* Nb4MoSi3C8 (P3m1): PET-OMat-S (machine-learned potential) K_0 187 GPa
* Bi₂Te₃ (C2/m): r2SCAN+D3(BJ) K_0 27 GPa; vs expt.: Bi2Te3 (alpha, rhombohedral tetradymite, R-3m): bulk modulus 32.5 GPa
* Li₂Ba₇Cd₂P₁₂O₄₀ (P1̄): MACE-MPA-0 (machine-learned potential) K_0 39 GPa
* Pd2AuIn (P4/mmm): HSE06 K_0 147 GPa
* InSn₂ (I4/mmm): MACE-MPA-0 (machine-learned potential) (remark: doubtful: it relaxed to a cell whose proportions differ from the given one's by over 8%) K_0 39 GPa
* Cd₂Zn₃S₃Se₂ (R3m): Stillinger-Weber (force field) K_0 71 GPa
* CaVO₂H (P4/mmm): SevenNet-l3i5 (machine-learned potential) (remark: doubtful: it relaxed to a cell whose proportions differ from the given one's by over 8%) K_0 157 GPa
* Sc₂OsNi (P4/mmm): PBEsol K_0 144 GPa
* Fe₇Si (I4/mmm): PET-OMat-S (machine-learned potential) K_0 156 GPa
* Cs₂ScCl₅ (P4/mmm): PET-OMAD-S (machine-learned potential) K_0 12 GPa
* MnCu₁₄Ge (P4/mmm): SevenNet-l3i5 (machine-learned potential) K_0 144 GPa
* HfZr₅N₆ (P6̄2m), same cell size and shape as HfZr₅O₆: r2SCAN K_0 232 GPa
* MnPdP (P6̄2m): r2SCAN (remark: not the ground state) K_0 122 GPa
* InGaNAs (Pmm2): PET-OMAD-S (machine-learned potential) K_0 93 GPa
* AgSbF₆ (Fm3̄m): SevenNet-l3i5 (machine-learned potential) K_0 18 GPa
* 3R-CaGe2 (R-3m): MACE-MPA-0 (machine-learned potential) K_0 56 GPa
* Hf₂ZrSiSe₈ (P4̄2m): PBEsol K_0 93 GPa
* ZrPtAl (P6̄2m): PBEsol K_0 168 GPa
* Sn₂SeO₅ (P4̄2₁c): SevenNet-0 (machine-learned potential) K_0 15 GPa
* Ca₂Sc₂O₅ (P4/mmm): rigid-ion Morse (force field) K_0 135 GPa
* MoNi3Si5 (P3m1): PET-OMat-S (machine-learned potential) K_0 157 GPa
* Mn₂Au₄Ni₃ (C2/m): PET-OMat-S (machine-learned potential) K_0 136 GPa
* MnGa₂S₂Se₂ (P1): HSE06 K_0 39 GPa
* Co₂Pd₂Ni₃ (Imm2): PET-OMat-S (machine-learned potential) K_0 172 GPa
* Hf₃Zr₂TiPd₆ (Cmm2): PET-MAD-S 1.6 (machine-learned potential) K_0 112 GPa
* Sr4Al5Zn (Amm2): PBEsol (remark: doubtful: it relaxed to a cell whose proportions differ from the given one's by over 8%) K_0 27 GPa
* Ti₂Co₃Zn (R3̄m): BEEF-vdW K_0 173 GPa
* CdI2-type ZrSe₂, at 0.5 GPa: optB88-vdW K_0 39 GPa
* FeRhPt4 (Amm2): PET-OMat-S (machine-learned potential) K_0 147 GPa
* FePdNi (I4mm): MACE-MPA-0 (machine-learned potential) K_0 169 GPa
* InAl₅As₄Bi₂ (P3m1): PBEsol K_0 56 GPa
* LuGa₂ (P6/mmm): HSE06 K_0 83 GPa